First-principles data

Within hybrid DFT (HSE06), the (11-20) surface of Zn2STe [P3m1] (8.1 Å film) is found to have a calculated direct gap Eg,dir of 2.973 eV. In the lab, AlGaO3 (alloy, R-3c) shows a band gap of 6.45 eV (film, XPS energy-loss onset). a (010)-oriented monoclinic AlGaO3 surface [Cc] (5.6 Å thin film) was studied in HSE06@PBE, where its calculated direct gap Eg,dir equals 4.943 eV.